Computed values

With SevenNet-l3i5 (machine-learned potential), we obtain for GaSbTe3 (Cc) an E_form of -0.2 eV atom⁻¹.
Calculations on TiCrC2 (R-3m) with PET-OMat-S (machine-learned potential) yield an E_form of -0.4 eV atom⁻¹.
Calculations on B7N2P3As2 (Imm2) with PET-OMat-S (machine-learned potential) yield an E_form of -0.1 eV atom⁻¹.
Calculations on Cu2HgHfS4 (I-42m, tetragonal) with SevenNet-l3i5 (machine-learned potential) yield an E_form of -0.6 eV atom⁻¹.
Calculations on TiMoC2 (R-3m) with DFT (PBEsol) yield an E_form of -0.5 eV atom⁻¹.
With DFT (PBEsol), we obtain for BaCoNiAs2 (I-4m2) an E_form of -0.6 eV atom⁻¹.
Calculations on delta-titanium hydride (Fm-3m, cubic) with DFT (PBEsol) yield an E_form of -0.6 eV atom⁻¹. Experimentally, it has a formation enthalpy of -144.4 kJ/mol (powder, experimental value quoted from a compilation).
Calculations on MoGeC2 (P3m1) with DFT (PBEsol) yield an E_form of 0.5 eV atom⁻¹.
Calculations on CoMoSi2 (P4/mmm) with PET-OMat-S (machine-learned potential) yield an E_form of -0.3 eV atom⁻¹.
Calculations on Sn2GeSiTe8 (Pmmm, orthorhombic) with DFT (PBE) yield an E_form of 0.2 eV atom⁻¹.
Calculations on Sr2PtTeO6 (C2/m, monoclinic) with SevenNet-l3i5 (machine-learned potential) yield an E_form of -1.7 eV atom⁻¹.
Calculations on GaInAsBi (R3m) with DFT (PBE) yield an E_form of -0.1 eV atom⁻¹.